[PET-OMAD-S (machine-learned potential)] trigonal GePbC (P3m1, #156): second-order elastic constant C11 = 136.1 GPa, second-order elastic constant C12 = 56.15 GPa, second-order elastic constant C13 = 28.99 GPa, second-order elastic constant C33 = 90.93 GPa, second-order elastic constant C44 = 0.15 GPa
[CHGNet 0.3.0 (machine-learned potential)] rhombohedral RuBiO₃ (R3c, #161) (remark: doubtful: it relaxed to a cell whose proportions differ from the given one's by over 8%): second-order elastic constant C44 = 30.73 GPa, Poisson's ratio (Hill) = 0.417, longitudinal wave velocity of the polycrystalline aggregate = 4.102 km/s, transverse sound velocity vt of the polycrystalline aggregate = 1.551 km/s, Debye temperature from elastic constants = 223.8 K
[PBE+D3(BJ)] bulk Janus 3R-MoSSe, biaxially strained by -2% in the (0001) plane: lowest optical phonon frequency at Γ (imaginary shown as negative) = 208.2 cm⁻¹
[SevenNet-0+D3(BJ) (machine-learned potential)] paraelectric NbLiO₃: atomic volume = 10.9 Å^3/atom; vs experiment: volume = 10.29 Å³/atom (diffraction)